With BEEF-vdW, we obtain for hexagonal HgCu5 (P-62m) a volume of 14.1 Å³/atom.

Calculations on delafossite PdCoO2 (R-3m) (-2% uniaxial strain along [0001]) with DFT (PBEsol) yield a volume of 10.0 Å³/atom.

Calculations on triclinic SrMoW5S8 (P1) with DFT (PBEsol) yield a volume of 18.4 Å³/atom.

Calculations on Mg3Ag2P2S (P4/mmm) (at 8 GPa) with r2SCAN meta-GGA yield a volume of 16.5 Å³/atom.

With r2SCAN meta-GGA, we obtain for hexagonal YPt2Sn (P63/mmc) (-1.5% uniaxial strain along [1-100]) a volume of 20.1 Å³/atom.

Calculations on triclinic SrCaTi4O10 (P1) with r2SCAN meta-GGA yield a volume of 13.0 Å³/atom.

With r2SCAN meta-GGA, we obtain for monoclinic Hg3SnTe3S (Cm) a volume of 28.5 Å³/atom.

Calculations on tetragonal K2BaPtO4 (I-4m2) (-1% biaxial strain in the (001) plane) with r2SCAN meta-GGA yield a volume of 17.1 Å³/atom.

Calculations on tetragonal NbAu4 (I4/mmm) with PBEsol+SOC yield a volume of 16.9 Å³/atom.

With DFT (PBEsol), we obtain for Pb2Sn4BeCdTe8 (Fmmm) a volume of 29.6 Å³/atom.

Calculations on rhombohedral BaPd4O8 (R-3m) with HSE06 hybrid DFT yield a volume of 16.0 Å³/atom.

With DFT (PBEsol), we obtain for tetragonal MnCoPd2Fe8 (I4mm) a volume of 11.9 Å³/atom.

In the lab, Ba2TiO4 (P21/c) shows a volume of 17.61 Å³/atom (diffraction). Calculations on tetragonal Ba2TiO4 (I4/mmm) with HSE06 hybrid DFT yield a volume of 15.2 Å³/atom.

With r²SCAN+D3(BJ), we obtain for orthorhombic ZrNiAs (Cmcm) (+0.8% biaxial strain in the (001) plane) a volume of 16.7 Å³/atom.

With r2SCAN meta-GGA, we obtain for tetragonal LaNi2S4 (I41/a) (no spin) a volume of 19.3 Å³/atom.

With DFT (PBEsol), we obtain for GeSiC (I-4m2) a volume of 13.8 Å³/atom.

With PET-OMAD-S (machine-learned potential), we obtain for orthorhombic Mg3STe2 (Imm2) a volume of 29.3 Å³/atom.

Calculations on orthorhombic Lu2S3 (Pnma) with rev-vdW-DF2 yield a volume of 20.1 Å³/atom.

Experiment gives NbSn2 (Fddd) a volume of 22.19 Å³/atom (diffraction). Calculations on NbSn2 (I4/mmm) with PET-MAD-S 1.6 (machine-learned potential) yield a volume of 20.6 Å³/atom.

Calculations on NiCo2Sn2 (Pmma) with PET-OMat-S (machine-learned potential) yield a volume of 15.2 Å³/atom.

Calculations on trigonal CdHgSSe (P3m1) with r2SCAN meta-GGA yield a volume of 27.5 Å³/atom.

With r2SCAN meta-GGA, we obtain for tetragonal CsAuBr3 perovskite (I4/mmm) (-2.4% biaxial strain in the (001) plane) a volume of 33.5 Å³/atom.

Calculations on Nb3SnS5Se3 (P3m1) (at 0.5 GPa) with rev-vdW-DF2 yield a volume of 20.8 Å³/atom.

Calculations on monoclinic Zn2MoO4 (C2/c) (+1.2% uniaxial strain along [010]) with DFT (PBEsol) yield a volume of 13.2 Å³/atom.